Computed values

According to rMS-RPBEl, AlLa2Y (P4mm) has a V/N of 31.1 Å³ per atom. According to rVV10, N4S5 (P21) has a theoretical minimum direct band gap of 0.789 eV. According to r²SCAN+SOC, BaHfBi2 (R-3m) (+2% biaxial strain in the (0001) plane, other dimensions held) has a DOS near E_F (about ±0.2 eV) of 0.229 states/eV per atom, an avg. Fermi velocity v_F of 5.293 10⁵ m/s, an energy difference ΔE with respect to the unstrained lattice of 8.581 meV atom⁻¹ and an average in-plane normal stress (+ tensile, − compressive) of 1.940 GPa. At the GFN1-xTB (tight binding) level, GeSi3 (Pmmn) shows a V/N of 22.6 Å³ per atom. According to r2SCAN, Hf2ZrTiO8 (Cmm2) (-1.2% biaxial strain in the (001) plane) has a low-frequency dielectric constant of 54.0. According to WC, BaAu2Sn2 (I4/mmm) has a DOS near E_F (about ±0.2 eV) of 0.465 states/eV per atom. In the lab, unstrained Ag (Fm-3m) shows a volume of 16.87 Å³/atom (diffraction). According to r2SCAN, Ag (Fm-3m) (+0.8% uniaxial strain along [111]) has a V/N of 17.3 Å³ per atom. At the r2SCAN level, CdZnSnSe₄ (I-4) (+1% (001) biaxial strain) shows a lowest zone-centre optic mode frequency (negative when imaginary) of 58.80 cm-1, a mean high-frequency relative permittivity of 6.945 and a static refractive index n(0) averaged over directions of 2.635. At the HSE06 level, HfTaNbIr (F-43m) shows a bulk modulus of 217 GPa. According to r2SCAN, Cs2MgI3Cl (Immm) has a low-frequency dielectric constant of 8.3. According to PET-OMat-S (machine-learned potential), AgCuMn₂O₄ (P-6m2) (remark: not the ground state; without LO-TO splitting) has a maximum zone-center phonon frequency (no LO-TO splitting) of 613 cm-1. At the PBEsol level, AlBSb2 (P-4m2) shows a lowest zone-centre optic mode frequency (negative when imaginary) of 73.52 cm-1.